Formula	Space group	observed	Functional	Volume [Å³/atom]
Mn3Sn2Ge	P6/mmm	-	DFT-r2SCAN	18
Sc2HfS4	Cmmm	-	DFT-r2SCAN	20
Ag3Au2Sn	Fddd	-	DFT-PBEsol	18
kiddcreekite Cu6SnWS8	-	-	DFT-r2SCAN	20
LaTaSi3	P63/mmc	-	DFT-r2SCAN	19
KAgHfTe3	P21/m	-	DFT-r2SCAN	31
zircon erbium vanadate	-	volume 13.17 Å³/atom (diffraction)	DFT-r2SCAN	13
Ga2AlN3	Imm2	-	DFT-HSE06	11